We ran vdW-DF-cx on cubic strontium titanium oxide (Pm3̄m) and found that its ΔHf is -3.3 eV/atom. Experimentally, SrTiO3 (Pm-3m) has a formation enthalpy of -1671 kJ/mol (298 K, Kubaschewski's thermochemical tables).
We ran PET-OMATPES (a learned potential that was trained on r2SCAN), at its own relaxed structure and not DFT's on phenakite-type dilithium tetrafluoroberyllate and found that its ΔHf is -3.4 eV/atom. In the lab, Li2BeF4 (R-3) shows a formation enthalpy of -2274 kJ/mol (298 K).
We ran revPBE+D3 on C15 TmPt₂ and found that its ΔHf is -1.1 eV/atom.
We ran B3LYP on celestine (strontium sulphate) (remark: of the electrons alone, at long wavelengths) and found that its optical index n is 1.60 and its n_max − n_min is 0.00825. As measured, it has a refractive index of 1.622 (celestine) and a size of the birefringence of 0.009 (celestite, single crystal, at 589 nm).